* ruthenium silicide (RuSi) (Pnma): DFT-LDA cell volume per atom 13.2 Å³/atom
* intermetallic RhIr2 (I4/mmm): HSE06 hybrid DFT calculated electronic band gap 0.00 eV
* NaIrSe2 (R3m): PBEsol0 calculated minimum direct band gap 2.335 eV
* calcium lanthanum oxide (CaLa2O4) (Fd-3m): r²SCAN+D3(BJ) calculated minimum direct band gap 4.401 eV
* ZrPt2S2Te4 (P3m1): HISS calculated electronic band gap 0.00 eV
* Mn2AlGe (I4mm), +2% uniaxial strain along [110]: optPBE-vdW cell volume per atom 13.9 Å³/atom
* intermetallic Li3TbBi2 (P-3m1): r2SCAN meta-GGA mean density of states in a window of roughly ±0.2 eV centred on EF 0.745 states/eV per atom, spin polarisation of the electronic states near the Fermi level -95.08 %, largest atomic spin magnetic moment 5.943 μB
* intermetallic CrFePd8Au2 (Fmmm): DFT (PBEsol) (remark: not the ground state) ΔHf -0.03 eV atom⁻¹
* tin nitride (Sn3N4) (R-3m): DFT (PBEsol) (remark: without LO-TO splitting) top zone-centre optical mode 636 cm^-1
* strontium rhodium germanide (SrRhGe3) (I4mm), pressurized to 10 GPa: DFT (PBEsol) (remark: without LO-TO splitting) top zone-centre optical mode 288 cm^-1
* magnesium scandium oxide (MgSc3O) (Pmmm): r²SCAN+D3(BJ) mean density of states in a window of roughly ±0.2 eV centred on EF 0.649 states/eV per atom
* aluminum telluride (AlTe) (Fm-3m), with the lattice vectors of GaTe: HSE06 hybrid DFT (remark: without LO-TO splitting) top zone-centre optical mode 118 cm^-1
* intermetallic La3RuZn2 (P4/mmm): HISS (remark: without LO-TO splitting) top zone-centre optical mode 143 cm^-1
* ordered PdSI0.5Br1.5 (Pm): r²SCAN+rVV10 mean first-shell distance ⟨R⟩ for the S site 2.486 Å
* defect chalcopyrite Ga2MnS4, +3% (001) biaxial strain, out-of-plane dimension fixed: r2SCAN meta-GGA calculated electronic band gap 2.10 eV [lab value: unstrained Ga2MnS4 (I-4): band gap 3.75 eV (single crystal, along c, spectroscopic ellipsometry)]
* CrAlH6 (R-3): r2SCAN meta-GGA ΔHf 0.03 eV atom⁻¹
* titanium niobium silicide (TiNb3Si8) (Cm): r2SCAN meta-GGA mean density of states in a window of roughly ±0.4 eV centred on EF 0.399 states/eV per atom, frequency of the highest optical mode at Γ in the computed cell 449.8 cm^-1, ΔE_mix vs. Cmcm NbSi2 and Cmcm TiSi2 4.228 meV/atom
* beryllium cadmium telluride (Be4CdTe5) (I-4m2), uniaxial strain ∥ [001]: +1.6%: HSE06 hybrid DFT (remark: doubtful: the k-points may have missed a band edge, or a crossing of bands) calculated electronic band gap 2.53 eV
* wurtzite LaN: PET-MAD-S 1.6 (machine-learned potential) (remark: doubtful: it relaxed to a cell whose proportions differ from the given one's by over 8%) cell volume per atom 20.8 Å³/atom [lab value: LaN (Fm-3m): volume 18.30 Å³/atom (diffraction)]
* lithium lutetium sulfide (LiLuS2) (R-3m): PET-OMat-S (machine-learned potential) Voigt–Reuss–Hill shear modulus 31.49 GPa, VRH-averaged elastic modulus E 78.40 GPa, C11 122.0 GPa, C12 31.68 GPa, C13 21.34 GPa, C33 80.10 GPa
* intermetallic Y2NiZn (P4/mmm): MACE-MPA-0 (machine-learned potential) Voigt–Reuss–Hill shear modulus 28.13 GPa, VRH-averaged elastic modulus E 73.97 GPa, C11 108.1 GPa, C12 47.25 GPa, C13 50.86 GPa, C33 87.13 GPa
* potassium bismuth selenide (KBiSe2) (R3m), pressurized to 4.5 GPa: r2SCAN meta-GGA ΔV/V0 -9.545 %
* indium gallium phosphide (In2GaP3) (P3m1): GW (G0W0 from PBE) calculated electronic band gap 1.10 eV
* TiAuZn (P4mm): AM05 (remark: doubtful: it includes the strain energy of another functional's geometry) ΔHf -0.28 eV atom⁻¹